Calculated properties

Measurements on undoped W0.5Mo0.5S2 (alloy, P63/mmc) find a band gap of 1.4 eV (photoluminescence at ambient conditions). We ran PBE+D3(BJ) on neutral W on the Mo site (W_Mo) in ordered W0.5Mo0.5S2 [P-6m2] (cell size N_atoms = 24) and found that its theoretical widest gap near the Fermi level is 0.813 eV and its theoretical gap between filled and empty levels is 0.813 eV.

When Se substituting for Sb in SrHfSb2 [R-3m] (1 in 14) is calculated with r2SCAN, the density of states within about 0.4 eV of the Fermi level is 0.225 states/eV per atom.

We ran r²SCAN+rVV10 on Cd substituting for Ga (next to 3 Ge and 1 Se) in Ga2GeSe [R3m] (1 in 32) and found that its density of states within about 0.4 eV of the Fermi level is 0.146 states/eV per atom.

We ran PBEsol on Sc2CO(10-10) surface [R-3m] (t_film = 3.7 Å) and found that its work function is 3.2 eV.

When Cu substituting for Ni (next to 4 Co, 4 Ni and 4 Sb) in Co3Ni3Sb2 [P4mm] (16.7% Cu) is calculated with PBEsol, the density of states within about 0.4 eV of the Fermi level is 0.853 states/eV per atom, the net spin moment of the cell is 2.127 μB and the largest spin moment on one atom is 0.642 μB.

When neutral Pt on the Pd site (Pt_Pd) (site 3 of 3) in PtPdGe [P1] (27-atom simulation cell, with respect to the elemental phases) is calculated with PBEsol, the formation energy is 0.2 eV.

We ran RPBE on a film, in (100) orientation, of indium bismuthide (InBi) (approx. thickness 10 Å, As instead of the outermost Bi) and found that its density of states within about 0.2 eV of the Fermi level is 0.294 states/eV per atom.

When a neutral K vacancy in KPb2 [Fd-3m] (24-atom cell, K-rich) is calculated with PBEsol+D3(BJ), the formation energy is 2.1 eV.

When cubic lutetium dihydride(111) surface (t_film = 8.7 Å) is calculated with revPBE, the density of states within about 0.2 eV of the Fermi level is 0.138 states/eV per atom.

When L11 CuNi(10-10) surface (t_film = 5.7 Å) is calculated with r2SCAN, the density of states within about 0.2 eV of the Fermi level is 0.816 states/eV per atom, the spin polarisation near the Fermi level is -62.44 % and the largest spin moment on one atom is 0.749 μB.

In the lab, MoSSe (P3m1) shows an optical gap of 1.68 eV (film, 1 layer, photoluminescence). When a neutral S monovacancy (V_S) (site 4 of 4) in MoSSe [P3m1] (cell size N_atoms = 36) is calculated with HSE06@PBE, the theoretical widest gap near the Fermi level is 0.488 eV and the theoretical gap between filled and empty levels is 0.488 eV.

When PtPdS2(110) surface [Pmm2] (t_film = 9.0 Å) is calculated with PBEsol, the electron affinity is 5.3 eV.

We ran PBEsol on WTaSi4(100) surface [Cmmm] (t_film = 9.1 Å) and found that its mean distance to the nearest neighbour is 2.577 Å, its distance between the film's outermost nuclei is 7.016 Å and its shortest distance between two atoms is 2.493 Å.

When SiC (F-43m) is measured, the band gap is 2.3 eV (3C, indirect). When 3C-silicon carbide [F-43m] is calculated with GW (G0W0@PBE), the theoretical band gap is 2.2 eV.

When ordered Al2.5In0.5NP2 [Pm] is calculated with LDA (remark: doubtful: it includes the strain energy of another functional's geometry), the energy of mixing from In3NP2 and Al3NP2 in the Pm structure is 21.99 meV/atom.

We ran HSE06@PBE on ZnPbS2(11-20) surface [R3m] (t_film = 5.8 Å) and found that its theoretical band gap is 2.5 eV.

We ran MEAM (force field) on CoTi [R-3m] (remark: doubtful: the cell and its end members may not have kept one structure) and found that its energy of mixing from Ti and Co in the P63/mmc structure is -359.4 meV/atom.

When a 2D slab of WSSe [P-3m1] (4-layer) is calculated with PBE+D3(BJ), the mean distance to the nearest neighbour is 2.453 Å, the height between the outermost atoms is 21.93 Å and the mean spacing of the layers is 6.204 Å.

When ordered Ga0.8Al0.2Sb0.4As0.6 [Cm] is calculated with PBE0@PBE, the theoretical band gap is 1.6 eV.

When a sheet of PdSeO3 [P21/m] (1 layer) is calculated with rev-vdW-DF2, the electron affinity is 4.3 eV.

We ran PBE+D3(BJ) on a 2D slab of ordered Hf0.5Zr0.5S0.5Se1.5 [Pm] (2-layer) and found that its cleavage energy is 0.4 J/m².

When ZnCo2MnF8 [Pm] is calculated with SevenNet-0 (machine-learned potential), the shear modulus (Hill average) is 25.87 GPa, the Young's modulus (Hill average) is 70.37 GPa, the highest zone-centre vibration of the computed cell is 446.4 cm⁻¹, the energy of mixing from Co3ZnF8 and Mn3ZnF8 in the P2/m structure is -0.086 meV/atom, the Poisson's ratio (Hill average) is 0.360 and the longitudinal speed of sound in a polycrystal is 5.257 km/s.

We ran SevenNet-0 (machine-learned potential) on SnMgGeSiN4 [P1] and found that its volume is 13 Å³ per atom.

When the (010) surface of Al4P2AsSb [Cm] (4.1 Å film) is calculated with PBEsol (remark: doubtful: it includes the strain energy of another functional's geometry), the surface energy is 0.6 J/m².

Measurements on BaPd2As2 (P4/mmm) find a = 4.344, c = 5.754 Å (CeMg2Si2-type, primitive tetragonal, powder XRD). We ran r2SCAN on BaPd2As2 [P4/mmm] and found that its lattice constant a is 4.375 Å and its lattice constant c is 5.814 Å.

When a 2D slab of SrPSe3 is calculated with PBEsol, the highest zone-centre vibration of the computed cell is 479.1 cm⁻¹.

When Br substituting for S in S [P3121] (under +1.5% of biaxial strain in the (0001) plane, 1 in 24) is calculated with LDA, the mean distance from the doped site to its 2 nearest neighbours is 2.640 Å and the change in volume per atom is -0.601 %.

We ran PBEsol on the (0001) surface of hexagonal diamond Sn [P63/mmc] (3.8 Å film, hydrogen-capped) and found that its electron affinity is 4.2 eV.

When antiferrodistortive strontium titanium oxide is calculated with PBEsol (remark: doubtful), the hole mass (harmonic mean over directions) is 1.522 m_e.

We ran PBE+D3(BJ) on Al substituting for Zn in Mg2CdZnO4 [P4mm] (1 in 4) (remark: doubtful) and found that its net spin moment of the cell is 0.013 μB and its largest spin moment on one atom is 0.001 μB.

We ran PBEsol on ordered Cd0.25Hg0.25Zn0.5S [Cm] and found that its lattice constant a is 14.78 Å, its lattice constant b is 3.941 Å, its lattice constant c is 6.817 Å, its density is 5.393 g/cm³, its mean distance to the nearest neighbour is 2.373 Å and its β of the conventional cell is 117.5 °.

We ran PBE on a neutral Li interstitial in Hf2ZrTiO8 [Cmm2] (24-atom cell) and found that its net spin moment of the cell is 1 μB and its largest spin moment on one atom is 0.416 μB.